{"formula": "Li2MgGeTe4", "sg": "I-4", "xc": "DFT (LDA)", "computed min. direct gap [eV]": 1.219}
{"formula": "r-boron nitride", "case": "at p = 3 GPa", "observed": "BN (hexagonal (h-BN), P63/mmc): smallest direct gap = 6.45 eV (film, doped, 300 K, photocurrent excitation spectroscopy)", "xc": "DFT-HSE06", "computed min. direct gap [eV]": 6.154}
{"formula": "Al2AsSb", "sg": "P3m1", "case": "at p = 0.5 GPa", "xc": "M06-2X", "computed min. direct gap [eV]": 2.998}
{"formula": "HfZrTi2S8", "sg": "P3m1", "xc": "HISS", "computed min. direct gap [eV]": 1.632}
{"formula": "CsBeBrCl2", "sg": "Cc", "case": "uniaxial strain ∥ [100]: +1.2%", "xc": "DFT-HSE06", "computed min. direct gap [eV]": 6.433}
{"formula": "MgZnO2", "sg": "P4/mmm", "case": "uniaxial strain ∥ [110]: +1.5%", "observed": "MgZnO2 (alloy, P63mc): band gap = 4.5 eV (film)", "xc": "B3LYP", "computed min. direct gap [eV]": 4.974}
{"formula": "LiSr2AgO4", "sg": "P4/mmm", "case": "+1.5% uniaxial strain along [001]", "xc": "HSEsol", "computed min. direct gap [eV]": 2.511, "E(ε) − E(0) [meV atom⁻¹]": 1.569, "σ_uniaxial (tensile > 0) [GPa]": 2.494}
{"formula": "LaFBr2", "sg": "P6_3/mmc", "xc": "DSH", "computed min. direct gap [eV]": 6.452}
{"formula": "SrLa2SnO6", "sg": "R3", "case": "at 4 GPa", "xc": "DFT-HSE06", "computed min. direct gap [eV]": 5.669}
{"formula": "Zn2SSe", "sg": "P-4m2", "case": "(001) plane strained biaxially by +1.6%", "xc": "DD-RSH-CAM", "computed min. direct gap [eV]": 3.394}
{"formula": "Cu2CrS4", "sg": "P-42m", "case": "(001) plane strained biaxially by +1%", "xc": "SCAN0", "computed min. direct gap [eV]": 2.213}
{"formula": "NaTlS", "sg": "P3m1", "xc": "DFT-PBEsol", "computed min. direct gap [eV]": 1.568}
{"formula": "BaSr3SbBr5", "sg": "Imm2", "xc": "DSH", "computed min. direct gap [eV]": 2.965}
{"formula": "ZrTiHf2O8", "sg": "Immm", "xc": "DFT (LDA)", "computed min. direct gap [eV]": 2.732}
{"formula": "Sc2InAlN4", "sg": "P4mm", "xc": "DFT-r2SCAN", "computed min. direct gap [eV]": 0.816}
{"formula": "Cu2InGaTe4", "sg": "I-4", "case": "+2.25% biaxial strain in the (110) plane", "observed": "Cu2InGaTe4 (alloy, I-42d): band gap = 1.27 eV (film, optical absorption)", "xc": "DFT-HSE06", "computed min. direct gap [eV]": 0.951, "E(ε) − E(0) [meV atom⁻¹]": 8.537, "mean biaxial stress (tension positive) [GPa]": 2.034}